DFT results

| crystal | space group | case | method | remark | result | experiment |
|---|---|---|---|---|---|---|
| CaHf₂Ni₉ intermetallic | R-3m | neutral Hf-on-Ni antisite (site 2 of 3), 36-atom simulation cell, with respect to the elemental phases | PET-OMat-S (machine-learned potential) | - | defect formation energy -0.53 eV | - |
| Ti | R-3m | - | GGA-PBEsol | - | volume 16.8 Å^3/atom | Ti (P63/mmc): volume 17.66 Å³/atom (diffraction) |
| BaSr₂Ag₆ intermetallic | P6/mmm | Zn at the Ag position, 1 out of 18 | r2SCAN+SOC | - | DOS near EF (about ±0.4 eV) 0.419 states/eV per atom | - |
| BrPoSb | P3m1 | - | PET-MAD-S 1.6+D3(BJ) (machine-learned potential) | - | frequency of the lowest Γ-point optical mode (negative values denote imaginary frequencies) 61.89 1/cm | - |
| TaNi3 | R-3m | - | SCAN+rVV10 | doubtful: it includes the strain energy of another functional's geometry | formation energy from the elements -0.30 eV/atom | - |
| strontium copper oxide Sr₂Cu₃O₅ | Cmmm | (100) surface plane, 7.8 Å thick | r2SCAN+D3(BJ) | - | surface energy per unit area 1.26 J/m^2 | - |
| Mn3Fe2Co3 | Pmm2 | - | GGA-PBEsol | doubtful | magnetic moment 0.08 Bohr magnetons per atom | - |
| MgCu₂Zn₄ intermetallic | R-3m | (0001) surface plane, 12.4 Å thick | r2SCAN+D3(BJ)-ATM | - | surface energy per unit area 1.39 J/m^2 | - |
| titanium aluminum oxide TiAl₇O₁₂ | P1 | - | SevenNet-0 (machine-learned potential) | - | ΔH_mix relative to Al₂O₃ (Pbcn) and Ti₂O₃ (Pbcn) 20.44 meV/atom | - |
| AgAs₂CuO₂Th₂ | P-4m2 | - | GGA-PBEsol | - | volume 16.9 Å^3/atom | - |
| YCu2Sb2S2O4 | I4/mmm | neutral Sb-on-Cu antisite, 44-atom cell | r2SCAN+D3(BJ) | - | DOS near EF (about ±0.4 eV) 0.215 states/eV per atom | - |
| Ca₃La₄ intermetallic | I4/mmm | (101) surface plane, 3.7 Å thick | r2SCAN meta-GGA | doubtful: the cells may differ in a second way, such as a distortion that only some of them made, so their differences needn't come from the stated change | surface energy per unit area 0.67 J/m^2 | - |
| YNbSn intermetallic | P4/nmm | neutral Nb-on-Y antisite, 24-atom simulation cell, with respect to the elemental phases | HSE06 hybrid DFT | doubtful: it includes the strain energy of another functional's geometry | defect formation energy 1.79 eV | - |
| Sc₄Ag₂CuAl intermetallic | R-3m | (11-20) surface plane, 11.8 Å thick | DFT-LDA | - | DOS near EF (about ±0.2 eV) 1.008 states/eV per atom | - |
| Cl₂PtTe | P-1 | 2D sheet, N = 2 layers | rev-vdW-DF2 | - | conduction band minimum below the vacuum level 5.59 eV | - |
| Mg₂LaPd intermetallic | Cmcm | (100) surface plane, 10.7 Å thick | HSE06 hybrid DFT | - | theoretical band gap Eg 0.00 eV | - |
| Ag₂CaSe₄Te (110) surface | Imma | 14.1 Å thick | SG4 | - | E_vac − EF 4.62 eV | - |
| strontium gold silver germanide SrAu₂AgGe | Imm2 | - | AM05 | - | theoretical band gap Eg 0.00 eV | - |
| KNO₂ (010) surface | P2₁/c | 4.8 Å thick | HSEsol | doubtful: it includes the strain energy of another functional's geometry | surface energy per unit area 0.20 J/m^2 | - |
| FeNbGe2 | P4/nmm | (100) surface, 7.2 Å film | PET-OMat-S (machine-learned potential) | - | surface energy per unit area 1.66 J/m^2 | - |
| TiNbGaAl intermetallic | Pmmm | - | N12 | - | DOS near EF (about ±0.4 eV) 0.587 states/eV per atom | - |
| MnPd₂Au intermetallic | P4/mmm | neutral Pd vacancy, 32-atom simulation cell, with respect to the elemental phases | SevenNet-0 (machine-learned potential) | doubtful: it relaxed to a cell whose proportions differ from the given one's by over 8% | defect formation energy 1.10 eV | - |
| HfAu₄Zn₃ intermetallic | Cmmm | - | GGA-PBEsol | - | volume 16.2 Å^3/atom | - |
| calcium aluminum oxide Ca₂Al₂O₅ | Fmmm | In at the Al position (4-fold site), 1 out of 8 | optB88-vdW | doubtful: it includes the strain energy of another functional's geometry | energy of substitution 4.71 eV | - |